DFT results

When Ca$_6$C$_3$N$_2$ in Ibca, #73 is calculated with DFT-HSE06, the theoretical bandgap energy is 1.19 eV. We ran DFT-r2SCAN on the (0001) facet of titanium tin oxide (TiSnO$_3$) in P$\bar{3}$1c, #163 and found that its surface energy σ is 0.03 J/m^2. We ran r2SCAN+rVV10 on NdOF in Pnma, #62 and found that its crystallographic density D$_x$ is 7.22 g/cm³ and its energy above the lowest-energy combination of other phases is 22 meV atom⁻¹. In the lab, NdOF (phase not stated) shows a density of 6.69 g/cm³. When Al2S3 in I41/amd is calculated with DFT-r2SCAN, the LTC in the direction of easiest heat flow at 300 K from the phonon Boltzmann equation at the r2SCAN level is 6.15 W m-1 K-1. We ran r2SCAN+rVV10 on sodium zinc aluminum telluride (NaZn$_2$AlTe$_4$) in I$\bar{4}$2m, #121 and found that its crystallographic density D$_x$ is 4.63 g/cm³, its energy above the lowest-energy combination of other phases is 57 meV atom⁻¹ and its atomization energy per atom is 2.88 eV per atom. We ran r2SCAN, for one domain at 0 K on barium oxide (BaO$_3$) in Aea2, #41 and found that its abs(d$_{33}$) is 12.5 pC/N. When iron cobalt boride (FeCo$_{10}$B$_3$) in Fm$\bar{3}$m, #225 is calculated with DFT-PBEsol, the average current spin polarisation with electron–phonon scattering alone is 80 %, the largest phonon-limited transport spin polarisation along any direction is 80 %, the abs(mean current spin polarization), e–ph scattering only is 80 % and the phonon-limited electrical resistivity at 300 K in the lowest-resistivity direction is 39.12 uOhm cm. We ran DFT-r2SCAN on osmium beryllium germanide (OsBeGe) in Fdd2, #43 and found that its atomic volume is 12.2 A^3/atom. We ran DFT-r2SCAN on the intermetallic PtInGa (3 3 1) surface in F$\bar{4}$3m, #216 and found that its surface energy σ is 0.96 J/m^2. We ran DFT-r2SCAN on tetragonal PdBi$_2$ and found that its crystallographic density D$_x$ is 11.50 g/cm³, its energy above the lowest-energy combination of other phases is 63 meV atom⁻¹, its atomization energy per atom is 3.04 eV per atom and its N(E$_F$) is 0.43 per eV per atom. In the lab, PdBi2 (I4/mmm) shows a density of 11.87 g/cm³ (β, X-ray density). We ran DFT-r2SCAN on copper selenide (CuSe) in P$\bar{3}$m1, #164 and found that its transport spin polarisation P$_t$ (negative for minority spin) is 0.00 %, its smallest unscreened plasma frequency for any polarisation direction is 2.50 eV, its ω$_p$ (maximum over directions) is 3.84 eV, its resistivity–mean free path product is 17.8 10⁻¹⁶ Ω m², its best-axis ρλ product is 14.3 10⁻¹⁶ Ω m² and its ρ$_{0λ}$ along the worst transport axis is 34.7 10⁻¹⁶ Ω m². When Li$_2$Mg$_2$Zr$_2$Ir$_2$Sn$_3$ in P3m1, #156 (spin polarization neglected) is calculated with r2SCANh, the theoretical bandgap energy is 0.58 eV. We ran DFT-HSE06 on LaGeSbO$_6$ in P312, #149 and found that its magnetization M is 0.00 μB/atom. We ran DFT-r2SCAN on tantalum tungsten carbide (TaWC$_2$) in Imm2, #44 and found that its theoretical bandgap energy is 0.00 eV. We ran DFT-HSE06 on Rb$_3$CuO$_2$F$_2$ in Pmma, #51 and found that its theoretical smallest direct band-gap energy E$_g$,dir is 3.44 eV and its theoretical E$_{gap}$ with SO coupling is 3.08 eV. We ran r2SCAN+rVV10 on the (100) surface of VSbO4 in I41/amd (remark: perhaps lowered by a distortion) and found that its surface energy σ is 0.25 J/m^2. We ran DFT-PBEsol on calcium thorium phosphide (Ca$_2$Th$_4$P$_5$) in P$\bar{3}$m1, #164 (wavelength: 555, thickness: 200) and found that its CIE a* is -3, its b* is -4, its CIE 1976 a,b chroma is 5, its flat-surface solar absorptance is 56 %, its visible light transmittance of a film 200 nm thick is 0.00 % and its width of the photon-energy range with indefinite permittivity is 0.00 eV. When Hg$_2$Ga$_4$GeSiP$_8$ in P$\bar{4}$2m, #111 is calculated with DFT-HSE06, the theoretical bandgap energy is 2.00 eV. We ran DFT-r2SCAN on the MgSiAs$_2$ (1 1 0) surface in P$\bar{4}$2c, #112 and found that its surface energy σ is 0.66 J/m^2. When gallium oxide (GaO) in Pbca, #61 (temperature: 300, bands: hse06, carriers: electrons, doping: 19) is calculated with phonons at Γ and the response to a field (r2SCAN), the total (electronic + ionic) dielectric constant passed to AMSET is 8.4 and the effective polar optical phonon energy is 56 meV. When titanium gallium carbide (Ti$_3$GaC$_2$) in P6$_3$/mmc, #194 (spin-orbit: if heavy) is calculated with DFT-r2SCAN, the lowest principal value of ρ$_e$-ph at 300 K from r2SCAN with any correction for spin-orbit interaction is 13.96 uOhm cm, the r2SCAN electrical resistivity anisotropy ratio (max/min, including any SOC correction) is 5.18, the ρ$_{ph}$(77 K) from Ziman's formula (r2SCAN, with any SOC correction) is 2.39 uOhm cm, the relative increase in electron-phonon resistivity with temperature at 300 K in r²SCAN (spin-orbit correction included, if any) is 0.414 % per K, the r2SCAN Drude scattering time τ of electrons at 300 K, including any SOC correction is 20.0 fs and the plasma energy ħω_p calculated with r2SCAN, including any SOC shift is 3.58 eV. We ran DFT-r2SCAN on Ti7N6 in R-3 and found that its atomic volume is 10.2 A^3/atom. When BaGe2P2 in P42mc (temperature: 300, bands: hse06, carriers: holes, doping: 19) is calculated with phonons at Γ and the response to a field (r2SCAN+rVV10), the total (electronic + ionic) dielectric constant passed to AMSET is 17.9 and the effective polar optical phonon energy is 21 meV. When FeSi-type RuSi in P2$_1$3, #198 is calculated with DFT-HSE06, the theoretical bandgap energy is 0.74 eV. In experiments on it, the band gap is 0.26 eV (electrical transport). We ran r2SCAN+rVV10 on sodium selenide (Na$_3$Se$_4$) in Pm, #6 and found that its magnetization M is 0.00 μB/atom. When yttrium bismuth oxide (Y$_6$Bi$_2$O$_7$) in P$\bar{4}$m2, #115 is calculated with DFT-r2SCAN, the optical transmission window width above the lowest-energy plasmon is 0.77 eV, the width of the photon-energy range with indefinite permittivity is 1.78 eV, the CIE 1976 a,b chroma is 48, the L* value is 50, the CIE a* is 47 and the b* is 10. When wurtzite BeTe in P63mc is calculated with DFT-HSE06, the theoretical bandgap energy is 2.89 eV. In experiments on BeTe (F-43m), the band gap is 2.8 eV (indirect). When Na2InAlSn4 in C2 is calculated with DFT-r2SCAN, the E$_{form}$ is -0.18 eV per atom. We ran DFT-r2SCAN on TiVAl4B12 in P6/mmm and found that its E$_{form}$ is -0.34 eV per atom. We ran r2SCAN+rVV10 on Hg2GeSe4 in I-4 and found that its magnetization M is 0.00 μB/atom. We ran DFT-r2SCAN on HfP$_2$O$_7$ in P2$_1$, #4 and found that its theoretical bandgap energy is 6.08 eV. When BeGeN$_2$ in P$\bar{4}$m2, #115 is calculated with DFT-r2SCAN, the crystallographic density D$_x$ is 4.95 g/cm³ and the atomization energy per atom is 5.08 eV per atom.